First-principles data

| Formula | Symmetry | System | Method | Remark | Result | experiment |
|---|---|---|---|---|---|---|
| AlIrZrSr | F-43m | - | DFT-HSE06 | - | calculated minimum vertical band gap 1.590 eV; direction-averaged hole mass m_h (harmonic mean) 0.347 m_e | - |
| Ag2La2CaSrSe6 | Pm | keeping the SrCaLa2Ag2Te6 lattice | vdW-DF3-opt1 | - | calculated minimum vertical band gap 1.442 eV | - |
| orthorhombic magnesium silicon nitride | - | at p = 6 GPa | DFT-HSE06 | - | calculated minimum vertical band gap 6.356 eV; median optical transition energy E_med 11.21 eV | MgSiN2 (Pna21): smallest direct gap = 6.35 eV (film, optical transmittance) |
| Pb4AtI7 | Cm | - | rVV10 | - | calculated minimum vertical band gap 1.885 eV | - |
| Ag2CdZn3Ga2S8 | P1 | at 2 GPa | DFT-HSE06 | - | calculated minimum vertical band gap 2.761 eV | - |
| CdPbSe2 | P6_3mc | -3% strain applied along the [11-20] axis | DFT-HSE06 | - | calculated minimum vertical band gap 1.694 eV | - |
| AlB2N3 | Cm | at p = 1.5 GPa | rev-vdW-DF2 | - | calculated minimum vertical band gap 3.020 eV | - |
| GaIn4P2As3 | Cm | - | DFT-HSE06 | - | calculated minimum vertical band gap 0.759 eV | - |
| MgBaAsO4F | C2/c | - | mBJ | - | calculated minimum vertical band gap 6.504 eV | - |
| chalcopyrite MgSiP2 | I-42d | -4.5% uniaxial strain along [110], other dimensions held | DFT-HSE06 | - | calculated minimum vertical band gap 1.956 eV; direction-averaged hole mass m_h (harmonic mean) 0.378 m_e; E_strain 18.85 meV atom⁻¹; axial stress under uniaxial loading (tensile positive) -6.539 GPa | unstrained MgSiP2 (I-42d): band gap = 2.2 eV |
| ZnCu2GeSTe3 | Cm | - | DFT-HSE06 | doubtful | calculated minimum vertical band gap 0.673 eV | - |
| α-B | R-3m | - | vdW-DF-C09 | - | calculated minimum vertical band gap 1.823 eV | B (amorphous): smallest direct gap = 2.08 eV (298 K, onset of direct absorption, tentative assignment, 0.37 um film, optical absorption) |
| C6H5I2N | P2_12_12_1 | biaxial ε_∥ = -1%, (010) plane | HSE06+D3(BJ) | - | calculated minimum vertical band gap 3.806 eV | - |
| Hg3Zn3S5Se | P1 | - | EV93 | - | calculated minimum vertical band gap 1.118 eV | - |
| CFN | I4mm | at p = 2 GPa | DD-PBE0 | - | calculated minimum vertical band gap 11.00 eV; median optical transition energy E_med 14.02 eV | - |
| LaMn2SiN | Cmcm | +1.5% uniaxial strain along [100] | DFT-HSE06 | doubtful: the k-points may have missed a band edge, or a crossing of bands | calculated minimum vertical band gap 0.232 eV | - |